Simulation summary

crystal, space group, theory, remark, result, expt.
SnMnBiO6, Pc, r2SCAN+U, -, Bi 6s orbital occupancy per atom 1.0; occupied Bi 6s band center relative to the Fermi level -10.22 eV; Bi 6p orbital occupancy per atom 1.1; occupied Bi 6p band center relative to the Fermi level -5.35 eV; Mn 3d orbital occupancy per atom 4.8; occupied Mn 3d band center relative to the Fermi level -4.08 eV, -
Ni3P2S8, P-3m1, r2SCAN+rVV10, -, bulk modulus B 23 GPa, -
Sc2Te3, P-31c, r2SCAN+rVV10 shifted to the HSE06 gap, -, n(E ⊥ c) at 589 nm 4.25; refractive index along the c axis at 589 nm 2.93, -
GaCo4Sc4, C2/m, r2SCAN meta-GGA, -, Sc 3d orbital occupancy per atom 1.8; occupied Sc 3d band center relative to the Fermi level -1.87 eV; Co 3d orbital occupancy per atom 7.9; occupied Co 3d band center relative to the Fermi level -2.07 eV; Ga 4s orbital occupancy per atom 1.3; occupied Ga 4s band center relative to the Fermi level -7.09 eV, -
Nb4CN, C2/m, r2SCAN meta-GGA, -, formation energy per atom -0.77 eV atom⁻¹, -
InCu2Bi2O4Se2, I4/mmm, r2SCAN+rVV10, -, absorption cross section per unit volume of a small sphere in water from 400 to 700 nm 4.7 μm²/μm³; absorption cross section per unit volume of a small sphere in water from 700 to 1350 nm 8.5 μm²/μm³, -
CuIrHf, Cmcm, r2SCAN meta-GGA, -, Hf 5d partial density of states at the Fermi level per eV per Hf atom 0.83; Ir 5d partial density of states at the Fermi level per eV per Ir atom 0.23; Cu 3d partial density of states at the Fermi level per eV per Cu atom 0.19, -
RhI2Br, C2/m, r2SCAN+rVV10, -, ⟨q_Bader⟩(Rh) 0.42 e; ⟨q_Bader⟩(I) -0.05 e; ⟨q_Bader⟩(Br) -0.33 e, -
SnCrInF6, P3m1, r2SCAN+U+rVV10, -, effective density of states in the valence band at room temperature 5.1e+20 cm^-3; valence-band separation Ev1 − Ev2 within the VBM spin channel 0.81 eV; separation of the valence-band edges of the two spin channels 0.03 eV, -
VTl2Cl4, I4/mmm, r2SCAN+U+rVV10, -, electron density-of-states effective mass 1.7 m₀; conduction-band effective DOS at room temperature 5.6e+19 cm^-3; energy distance to the next-lowest conduction band with the same spin orientation 0.03 eV; effective mass (holes) 7.6 m₀; mh* (DOS) 9.8 m₀; effective density of states in the valence band at room temperature 7.8e+20 cm^-3, -
BiPdLa, P6_3mc, r2SCAN+rVV10, -, absorption cross section per unit volume of a small sphere in water from 400 to 700 nm 13 μm²/μm³; absorption cross section per unit volume of a small sphere in water from 700 to 1350 nm 2.0 μm²/μm³, -
W6VNb, Cmmm, r2SCAN meta-GGA, -, formation energy per atom -0.06 eV atom⁻¹, -
SnBa3S4, Pmm2, r2SCAN+rVV10, -, conduction-band effective mass 0.58 m₀, -
ordered Sr0.75Ca0.25Al2, R3m, r2SCAN meta-GGA, -, atomic volume 22.9 Å³ per atom, -
Mo4HfSc, F-43m, r2SCAN meta-GGA, -, "ħω_p (intraband, unscreened) 5.07 eV; lowest bulk plasmon energy 10.72 eV; LSPR quality factor −ε′/ε″ (λ = 633 nm) 0.07; solar-weighted absorptance of an optically thick sample 34 %; fraction of daylight transmitted by a 10-nm-thick film 11 %; avg. Im ε_inter for λ from 800 to 2500 nm 48", -
MoCoTeO6, P2_12_12, GW (G0W0 from r2SCAN), -, calculated Eg^dir 3.14 eV; calculated band gap including spin-orbit coupling 3.08 eV; quasiparticle weight at the valence band maximum 0.67; Z_CBM 0.76, -
Eu4LiB3N6, Im-3m, r2SCAN meta-GGA, -, solar-weighted absorptance of an optically thick sample 79 %; fraction of daylight transmitted by a 10-nm-thick film 81 %; avg. Im ε_inter for λ from 800 to 2500 nm 7.8, -
zircon-type VYbO4, -, r2SCAN meta-GGA, -, absolute value of the nuclear quadrupole coupling constant of oxygen 1.27 MHz; position of the highest-frequency peak in the oxygen NQR spectrum 0.344 MHz, -
Mo6V3Nb2, C2/m, r2SCAN meta-GGA, -, unscreened plasma frequency 5.86 eV; Fermi velocity vF (rms) 5.79 ×10⁵ m/s; ρ0λ product 9.06 ×10⁻¹⁶ Ω m²; smallest principal plasma frequency 5.02 eV; largest intraband plasma frequency 7.01 eV; ρλ product along the best axis 6.50 ×10⁻¹⁶ Ω m², -
Al4PdLa2Ge2, I4/mmm, r2SCAN meta-GGA, -, "CIELAB lightness 72; a* coordinate in CIELAB color space 1; CIE b* -6; CIE 1976 a,b chroma 6", -
C14 Laves phase Mg2Yb, -, r2SCAN meta-GGA, -, unscreened plasma frequency 3.59 eV; Fermi velocity vF (rms) 4.01 ×10⁵ m/s; ρ0λ product 16.4 ×10⁻¹⁶ Ω m²; smallest principal plasma frequency 3.58 eV; largest intraband plasma frequency 3.60 eV; ρλ product along the best axis 16.3 ×10⁻¹⁶ Ω m², -
Pd7Ge, Fm-3m, r2SCAN meta-GGA, -, density of states at the Fermi level 1.21 per eV per atom, -
FeRb4S4, P4_2/nmc, r2SCAN+rVV10, -, mean atoms-in-molecules (AIM) basin volume for Rb 29.4 Å³; mean atoms-in-molecules (AIM) basin volume for Fe 10.8 Å³; mean atoms-in-molecules (AIM) basin volume for S 37.9 Å³, -
MgCaSrCl6, P-31c, HSE06 hybrid DFT, -, calculated electronic band gap 6.87 eV, -
SrCdCl4, I41/a, r2SCAN+rVV10, -, formation energy per atom -2.16 eV atom⁻¹, -
Pd3NiSr2As4, P-4m2, r2SCAN meta-GGA, -, "CIELAB lightness 75; a* coordinate in CIELAB color space 4; CIE b* 20; CIE 1976 a,b chroma 20", -
PdErSi, Pmmn, r2SCAN meta-GGA, -, imaginary dielectric function ε2 (interband only) at 0.5 eV 41; imaginary dielectric function ε2 (interband only) at 0.75 eV 27; imaginary dielectric function ε2 (interband only) at 1 eV 20; imaginary dielectric function ε2 (interband only) at 1.25 eV 20; imaginary dielectric function ε2 (interband only) at 1.5 eV 18; imaginary dielectric function ε2 (interband only) at 2 eV 15, -
InPt4Ho, F-43m, r2SCAN meta-GGA, -, unscreened plasma frequency 3.76 eV; Fermi velocity vF (rms) 4.08 ×10⁵ m/s; ρ0λ product 14.7 ×10⁻¹⁶ Ω m², -
1T-TaSe2, -, r2SCAN+rVV10, "metallic, and in good metals electrons carry most of the heat", bulk-to-shear modulus ratio 1.43; vl 3.16 km s⁻¹; shear sound velocity 1.90 km s⁻¹; mean sound speed 2.10 km s⁻¹; ΘD 223 K; glass limit of κ_lat 0.49 W m⁻¹ K⁻¹, "Debye temperature = 206 K (calorimetric, PPMS specific heat)"
Nb5PdAu4, P4/mmm, r2SCAN meta-GGA, -, rigidity modulus 72.0 GPa; elastic modulus 192 GPa; ν 0.34; ρ_calc 13.2 g/cc; inverse volume compressibility 193 GPa; universal anisotropy 1.3, -
TaCr2Ba3O9, Ama2, r2SCAN+U, -, absolute value of the nuclear quadrupole coupling constant of tantalum 321 MHz; position of the highest-frequency peak in the tantalum NQR spectrum 67.6 MHz, -
Ga7In5, P1, r2SCAN meta-GGA, -, bulk modulus B 45 GPa, -